- TiCrIr6 [P-6m2, no. 187]: SevenNet-0 (machine-learned potential) cell volume per atom 14.3 Å3/atom
- ScIn3S6 [R-3, no. 148]: DFT-r2SCAN cell volume per atom 22.0 Å3/atom
- C18H12P4 [P-1, no. 2]: r2SCAN+D3(BJ) cell volume per atom 12.6 Å3/atom
- Zr5In2Ge [I4/mmm, no. 139]: PET-OMat-S (machine-learned potential) cell volume per atom 21.4 Å3/atom
- MgPd4Ag4 [I4/mmm, no. 139], (110) biaxial strain, ε = +1.5%: MACE-MPA-0 (machine-learned potential) cell volume per atom 16.8 Å3/atom
- Mn3Al2Ge [Cmmm]: PET-OMat-S (machine-learned potential) cell volume per atom 13.2 Å3/atom
- CeIr3B [Pm-3m, no. 221]: DFT (LDA) cell volume per atom 14.7 Å3/atom
- CuNbO3 [C2/m, no. 12], +1.5% uniaxial deformation along [001]: DFT-PBEsol cell volume per atom 13.8 Å3/atom [expt.: unstrained CuNbO3 (C2/m): volume 13.54 Å³/atom (diffraction)]
- TiMo2Co [Imm2, no. 44], FM configuration: DFT-PBEsol cell volume per atom 14.1 Å3/atom
- Zr6GeSb [Pm-3]: DFT (LDA) cell volume per atom 20.2 Å3/atom
- Al2Ni [I41/amd]: EAM (force field) (remark: doubtful: it relaxed to a cell whose proportions differ from the given one's by over 8%) cell volume per atom 15.8 Å3/atom
- HfZrPt12In2 [I4/mmm, no. 139]: rMS-RPBEl cell volume per atom 15.9 Å3/atom
- Pd2In3 [P-3m1, no. 164], (0001) biaxial strain, ε = -2.4%: CHGNet 0.3.0 (machine-learned potential) cell volume per atom 20.5 Å3/atom
- WMo2 [P-1, no. 2], under an applied pressure of 5 GPa: PET-OMAD-S (machine-learned potential) cell volume per atom 15.2 Å3/atom
- Ba4Hf3SnO12 [P4/mmm]: DFT-PBEsol cell volume per atom 14.2 Å3/atom
- BaIrIn2 [Cmcm], -0.5% biaxial strain in the (001) plane: SevenNet-0 (machine-learned potential) cell volume per atom 26.9 Å3/atom [expt.: unstrained BaIrIn2 (Cmcm): volume 25.71 Å³/atom (diffraction)]
- sodium tetraselenophosphate [Pmn2_1, no. 31]: PET-OMat-S (machine-learned potential) cell volume per atom 31.0 Å3/atom
- MgSnBr6 [P312, no. 149]: r2SCAN+D3(BJ) cell volume per atom 27.7 Å3/atom
- ScPd2Ga4 [R-3m, no. 166], -2% uniaxial deformation along [11-20]: DFT-PBEsol cell volume per atom 16.3 Å3/atom
- CsPbBr3 [Cmcm], +1% uniaxial strain along [100]: N12 cell volume per atom 39.6 Å3/atom [expt.: unstrained CsPbBr3 (Pnma): volume 39.66 Å³/atom (293 K, diffraction)]
- Ti4N3 [I4/mmm], at 7.5 GPa: DFT-PBEsol cell volume per atom 10.3 Å3/atom
- C8H6N2O2S4 [P-1, no. 2], under an applied pressure of 4 GPa: rVV10 cell volume per atom 10.4 Å3/atom [expt.: C8H6N2O2S4 (P-1) at ambient pressure: volume 12.81 Å³/atom (298 K, diffraction)]
- HgB2C8N8 [P-3m1, no. 164], under an applied pressure of 1 GPa: rev-vdW-DF2 cell volume per atom 15.8 Å3/atom
- NiAs-type scandium monotelluride [P6_3/mmc, no. 194]: DFT (LDA) cell volume per atom 23.9 Å3/atom